Calculated properties

MN15-L gives Hf₄TaSe₈Te₂ [P3m1] a calculated band gap of 0.00 eV.

r2SCAN50 gives InSb₃S₂Te₄ [Pm] (biaxially strained by +2% in the (001) plane, cell otherwise fixed) a calculated band gap of 2.18 eV.

HSE06 predicts that L12 PdCu3 [Pm-3m] (-2% uniaxial strain along [111]) has a calculated band gap of 0.00 eV. Experiment gives unstrained PdCu3 (Fm-3m) a band gap of 0 eV (a metal, no gap).

r2SCAN gives V₄Al₃ [I4/mmm] a calculated band gap of 0.00 eV.

HSE06 gives Sr4Sb2S [I4/mmm] a calculated band gap of 1.45 eV.

HISS predicts that nickel dioxide [Fm-3m] (remark: doubtful: a missing or small moment may come from starting with too little spin, or none) has a calculated band gap of 0.00 eV.

r2SCAN predicts that Sr4TiRuO8 [Cmmm] has a calculated band gap of 0.00 eV.

HSE06 predicts that Mg7Sn [Fm-3m] (+2% biaxial strain in the (001) plane) has a calculated band gap of 0.00 eV.

HSE06 gives Zr₂Zn₃Al₃ [Pmmm] a calculated band gap of 0.00 eV.

HSE06 gives NpAsS [P4/nmm] (+1.5% (001) biaxial strain) a calculated band gap of 0.00 eV.

r2SCAN predicts that NaC₉H₇O₇ [P-1] has a calculated band gap of 3.49 eV.

HSEsol gives Sn3Sb6Te11Se [Cm] a calculated band gap of 0.48 eV.

r2SCAN gives dipotassium oxide [Pnma] a calculated band gap of 2.89 eV.

HSE06 predicts that PtTaNbTe₆ [Cm] (+1.5% (001) biaxial strain) has a calculated band gap of 0.00 eV.

HISS predicts that Hf₄CN₂ [P1] (P1-ordered, unlike-pair fraction 25%) has a calculated band gap of 0.00 eV.

SG4 predicts that NiPd₃Au₃Al [C2/c] has a calculated band gap of 0.00 eV.

PBEsol+DMFT gives Ti₂Zr₂O [P4/mmm] (-0.8% (110) biaxial strain) a calculated band gap of 0.00 eV.

LDA gives BaCaSr₂Zn₂Bi₄ [Cm] (-1.5% (001) biaxial strain) a calculated band gap of 0.00 eV.

HSE06 predicts that SrPdPt₂O₆ [Cmmm] has a calculated band gap of 1.58 eV.

HSE06 predicts that Zr₂Ti₂Fe₂As₃ [P1] has a calculated band gap of 0.00 eV.

HSE06 predicts that scandium nitride [P4₂/mnm] (with the lattice vectors of GaN) has a calculated band gap of 2.79 eV. Experimentally, unstrained ScN (rock salt, Fm-3m) has a band gap of 1.2 eV (ARPES).

HSE06 predicts that NaIBr [Cm] has a calculated band gap of 1.74 eV.

M11 gives Cs₂KRbMg₂Cd₂Sb₄ [Fmm2] (uniaxial strain ∥ [100]: +1.2%) a calculated band gap of 4.81 eV.

r2SCANh gives SnMgSeTe [P63mc] a calculated band gap of 1.36 eV.

HISS gives ε-Ag3Sn [Pmmn] (+2% biaxial strain in the (100) plane) a calculated band gap of 0.00 eV. In experiments on unstrained Ag3Sn (Pmmn), the band gap is 0 eV (a metal, no gap).

HISS gives Ta8Co2AlGa [P422] (-3% biaxial strain in the (001) plane, other dimensions held) a calculated band gap of 0.00 eV.

GW (G0W0 from r2SCAN) predicts that GaBPAs [R3m] (+2.4% (0001) biaxial strain) has a calculated band gap of 1.63 eV.

r2SCAN+SOC predicts that Ru₂AgCu₃ [Amm2] has a calculated band gap of 0.00 eV.

PBEsol gives wurtz-kesterite Ag₂ZnSiS₄ a calculated band gap of 1.68 eV. In experiments on it, the band gap is 3.28 eV (monoclinic, direct).

HSE06 gives triclinic silver dimolybdate (-2% (100) biaxial strain) a calculated band gap of 3.42 eV. Experiment gives unstrained Ag2Mo2O7 (P-1) a band gap of 2.63 eV (diffuse reflectance).

LDA+U predicts that Li₈TiSnO₈ [Amm2] has a calculated band gap of 3.40 eV.

HSE06 predicts that cadmium bromide [I-42d] has a calculated band gap of 3.86 eV. When CdBr2 (R-3m) is measured, the band gap is 4.5 eV.